Calculated properties

1. C<sub>15</sub>H<sub>19</sub>NO<sub>3</sub> [No. 4]: r2SCAN+rVV10 volume per atom 8.3 Å³/atom
2. Ba2Ca2BiPO [I4mm]: r2SCAN+rVV10 volume per atom 28.3 Å³/atom
3. NiPt [No. 12]: r2SCAN volume per atom 13.1 Å³/atom
4. FeCr(PO<sub>4</sub>)<sub>2</sub> [No. 146]: r2SCAN+U volume per atom 11.7 Å³/atom
5. Ni<sub>2</sub>InGe [No. 11]: r2SCAN volume per atom 15.2 Å³/atom
6. Zr<sub>8</sub>C<sub>3</sub>As<sub>2</sub>N<sub>3</sub> [No. 164]: r2SCAN volume per atom 14.3 Å³/atom
7. Ca<sub>2</sub>IrCu<sub>2</sub> [No. 15]: r2SCAN volume per atom 19.3 Å³/atom
8. CsTbZnS3 [Cmcm]: r2SCAN+rVV10 volume per atom 26.8 Å³/atom
9. Y<sub>2</sub>MgSn [No. 123]: r2SCAN volume per atom 26.4 Å³/atom
10. Na<sub>2</sub>CeSnBr<sub>8</sub> [No. 10]: r2SCAN+rVV10 volume per atom 32.3 Å³/atom
11. Te<sub>2</sub>Se [No. 58]: r2SCAN+rVV10 volume per atom 32.6 Å³/atom
12. Ti<sub>4</sub>Pd<sub>3</sub>Au<sub>2</sub> [No. 12]: r2SCAN volume per atom 15.9 Å³/atom
13. RbTlSnS<sub>3</sub> [No. 63]: r2SCAN+rVV10 volume per atom 28.6 Å³/atom
14. Cr<sub>4</sub>Si<sub>4</sub>O<sub>13</sub> [No. 2]: r2SCAN+U volume per atom 11.1 Å³/atom
15. Rb<sub>2</sub>Pu<sub>3</sub>IrO<sub>12</sub> [No. 5]: r2SCAN volume per atom 17.4 Å³/atom
16. In<sub>5</sub>Se<sub>5</sub>Cl [No. 11]: r2SCAN+rVV10 volume per atom 26.4 Å³/atom; vs experimental value: volume 26.20 Å³/atom (diffraction)
17. Cs<sub>2</sub>KNpF<sub>6</sub> [No. 166]: r2SCAN+U volume per atom 22.8 Å³/atom
18. Mg<sub>2</sub>Cu<sub>3</sub>Zn [No. 166]: r2SCAN volume per atom 14.4 Å³/atom
19. Ra<sub>2</sub>YPuO<sub>6</sub> [No. 225]: r2SCAN+U volume per atom 16.9 Å³/atom
20. Pd<sub>5</sub>Cu<sub>7</sub> [No. 12]: r2SCAN volume per atom 13.0 Å³/atom
21. Cs2PaOCl5 [I4mm]: r2SCAN+rVV10 volume per atom 31.3 Å³/atom
22. Sr3Mn2TcO9 [P-3m1]: r2SCAN+U volume per atom 11.8 Å³/atom
23. ScRhSb [No. 216]: r2SCAN volume per atom 20.7 Å³/atom
24. Zr<sub>4</sub>CuGe [No. 97]: r2SCAN volume per atom 19.6 Å³/atom
25. EuSnF<sub>7</sub> [No. 14]: r2SCAN volume per atom 15.2 Å³/atom; vs experimental value: EuSnF7 (P21): volume 15.08 Å³/atom (293 K, diffraction)
26. Ti<sub>6</sub>BBi<sub>2</sub> [No. 189]: r2SCAN volume per atom 17.5 Å³/atom
27. V<sub>5</sub>Ga<sub>2</sub>Ge [No. 140]: r2SCAN volume per atom 14.1 Å³/atom
28. YMg<sub>6</sub>Hf [No. 65]: r2SCAN volume per atom 23.3 Å³/atom
29. CuZrI<sub>6</sub> [No. 5]: r2SCAN+rVV10 volume per atom 38.4 Å³/atom
30. Y<sub>3</sub>Bi<sub>2</sub>Te [No. 71]: r2SCAN+rVV10 volume per atom 30.4 Å³/atom
31. Ba<sub>2</sub>Pd<sub>6</sub>ZnSn [No. 12]: r2SCAN volume per atom 22.8 Å³/atom
32. KSc5S8 [C2/m]: r2SCAN volume per atom 22.6 Å³/atom